First-principles data

Calculations on orthorhombic MgSiN2 [Pna21] (+2% uniaxial strain along [100]) with DFT-PBEsol yield a maximum first-shell N–neighbour separation r_max of 1.774 Å and an avg. transverse strain ε_T of -0.522 %.
Calculations on Mg2Cd [Fm-3m] with DFT-r2SCAN yield an electronic density of states near the Fermi level (within about 0.2 eV) of 0.471 states/eV per atom and a Fermi-surface average of v_F of 9.798 10⁵ m/s.
Calculations on Cd3 S1 Se1 Te1 [Cm, monoclinic] with DFT-PBE (remark: doubtful) yield an orientationally averaged effective hole mass (harmonic average) of 0.152 m_e.
With PW91, we obtain for SnSrRu2O6 [Imm2] (remark: doubtful: it includes the strain energy of another functional's geometry) an E_f of -1.6 eV atom⁻¹.
With RPBE, we obtain for SnSiGe2 [P-4m2] (+2% biaxial strain in the (001) plane, other dimensions held) a ΔE vs. the undeformed cell of 7.835 meV/atom and a ⟨σ_∥⟩ (tension positive) of 2.248 GPa.
With rev-vdW-DF2, we obtain for SnGeS2 [P21/m] a V/N of 23 Å³ per atom.
With DFT (LDA), we obtain for ζ′-Au5Sn a V/N of 18 Å³ per atom. Measurements on it find a volume of 17.88 Å³/atom (diffraction).
With PW91, we obtain for Ba2 O9 Sr1 Ti3 [P4mm, tetragonal] an E_f of -3.3 eV atom⁻¹.
With DFT-PBE, we obtain for K1 La1 O6 Ti2 [Amm2, orthorhombic] (-1% [001] uniaxial strain) a min. optical phonon freq. at Γ (imag. as negative) of 12.43 cm^-1, a mean high-frequency relative permittivity of 6.208 and a directionally averaged long-wavelength refractive index of 2.492.
Calculations on N5 Nb3 Ta1 Ti1 [R3m, rhombohedral] (under an applied pressure of 4 GPa) with DFT-PBEsol yield a unit-cell parameter a of 3.053 Å, a c-axis length of 37.69 Å, a calculated density of 9.459 g/cm³, an average nearest-neighbor distance ⟨d_NN⟩ of 2.149 Å and a mean Ti-site bond distance (CN = 6) of 2.112 Å.
Calculations on S2 Zr1 [P-3m1, trigonal] (-1.5% (0001) biaxial strain) with GW (G0W0 from PBE) yield a calculated lowest direct bandgap of 2.291 eV.
With HSE03, we obtain for a sheet of WMoS4 (+3% uniaxial strain in its plane, at right angles to a shortest lattice vector) an ionisation energy of 6.1 eV.
Calculations on Ru (+0.75% (10-10) biaxial strain) with PET-OMAD-S (machine-learned potential) yield a V/N of 13 Å³ per atom. In the lab, unstrained Ru (P63/mmc) shows a volume of 13.57 Å³/atom (diffraction).
Calculations on orthorhombic perovskite BaTiO3 (uniaxially strained by +4.5% along [100], zero transverse strain) with GLLB-SC (remark: doubtful) yield an orientationally averaged effective hole mass (harmonic average) of 1.507 m_e.
Calculations on Hg2SSe [P1] with Stillinger-Weber (force field) yield a V/N of 27 Å³ per atom.
Calculations on Zn2SeTe [Pm] (-2.25% biaxial strain in the (001) plane, other dimensions held) with DFT-PBEsol yield an electron effective mass m* of 0.10 m_e.